Computed values

formula	symmetry	case	theory	remark	result	lab value
HfZrGe2	R-3m	-	DFT (r2SCAN)	-	ρ(300 K) 28 μΩ cm	-
BaBi2LaNi2	P-3m1, No. 164	-	optPBE-vdW	-	N(E) within ~0.2 eV of E_F 0.886 states/eV per atom	-
Ba3InO	Pm-3m, No. 221	+2% biaxial strain in the (001) plane	hybrid DFT (HSE06)	-	calculated bandgap energy 0.0 eV	-
Al2AsTi6	P-62m, No. 189	-	PET-OMAD-S (machine-learned potential)	-	single-crystal elastic constant C44 74.61 GPa; ν_H 0.283; aggregate compressional wave velocity V_P 6.388 km s⁻¹; aggregate shear-wave velocity V_S 3.516 km s⁻¹; Θ_D (elastic) 460.4 K	-
TaNbMo4	P-3m1	-	PET-OMat-S (machine-learned potential)	without LO-TO splitting	top zone-centre optical mode 249 cm-1	-
Hg3S3SeZn	R3m, No. 160	-	Stillinger-Weber (force field)	without LO-TO splitting	top zone-centre optical mode 440 cm-1	-
BeSe2Zn	P-4m2, No. 115	-	r2SCAN+D4	-	lowest ω_opt(Γ) (< 0 if imaginary) 103.5 cm-1; average ε_∞ 5.976; isotropically averaged refractive index n(λ → ∞) 2.445; signed birefringence (n_ε − n_ω) 0.022	-
Mg2S2Se3Zn3	R3m, No. 160	-	DFT (r2SCAN)	-	electron band mass 0.18 mₑ	-
AlSc3Si2	Immm, No. 71	-	DFT (r2SCAN)	-	N(E) within ~0.4 eV of E_F 0.516 states/eV per atom	-
Nb8Ta3W	C2/m, No. 12	-	SevenNet-l3i5 (machine-learned potential)	-	bulk modulus B_0 192 GPa	-
BaGa2Te4	Cccm, No. 66	-	DFT (LDA)	-	formation energy -0.8 eV/atom	-
MgCd2O3	Immm	on the lattice of MgZn2O3	DFT (PBEsol)	-	nearest-neighbor distance averaged over all atoms 2.061 angstrom; average distance from the Cd site to its 6 nearest neighbors 2.183 angstrom	-
BiCdEuK2Sb	I212121, No. 24	-	DFT (r2SCAN)	-	formation energy -0.7 eV/atom	-
delafossite CuO2Sc	R-3m, No. 166	-	DFT (LDA)	-	volume 12 Å3/atom	volume 12.75 Å³/atom (diffraction)
AuGaTe2	I-42d, No. 122	-	AM05	-	formation energy -0.2 eV/atom	-
C3S	P-43m, No. 215	-	BEEF-vdW	-	formation energy -3.1 eV/atom	Ca3SiO5 (phase not stated): formation enthalpy -2929.2 kJ/mol (single crystal, 298 K)
O8PVY2	I-4m2, No. 119	-	DFT (PBEsol)	-	Hill-averaged shear modulus G_H 56.17 GPa; isotropic Young's modulus in the Voigt–Reuss–Hill (VRH) scheme 148.7 GPa; max. Γ phonon freq. (computed cell) 1005 cm-1; mixing enthalpy with respect to I41/amd YPO4 and I41/amd YVO4 5.851 meV per atom; ν_H 0.324; aggregate compressional wave velocity V_P 7.101 km s⁻¹	-
Al2AsGa2Sb3	R3m, No. 160	-	DFT (r2SCAN)	-	density 4.757 g/cm³; nearest-neighbor distance averaged over all atoms 2.586 angstrom; lattice parameter a 4.278 angstrom; c lattice constant 41.86 angstrom; average distance from the As site to its 4 nearest neighbors 2.549 angstrom	-
BaCl4Sr	P4/nmm, No. 129	2 + 2 superlattice	PET-MAD-S 1.6 (machine-learned potential)	-	mean κ_lat (T = 300 K) 1.731 W/m-K; κ_ph(300 K) perpendicular to the c axis 1.929 W/m-K; lattice thermal conductivity κ_L along c at 300 K 1.335 W/m-K; κ_l,avg (300 K, no isotope scattering) 1.742 W/m-K	-
HgSnTe4Zn2	I-4, No. 82	-	DFT (LDA)	-	formation energy -0.2 eV/atom	-
L11 PdPt	-	-	DFT (PBEsol)	-	volume 15 Å3/atom	-
AgAsCu2Te4	I-42m, No. 121	+0.8% biaxial strain in the (001) plane	DFT (PBEsol)	-	volume 27 Å3/atom	-
BaSrTe2	R-3m	+1.5% uniaxial strain along [11-20]	hybrid DFT (HSE06)	-	calculated bandgap energy 2.3 eV	-
AlRuTa	Imma, No. 74	-	PET-OMat-S (machine-learned potential)	-	formation energy -0.4 eV/atom	-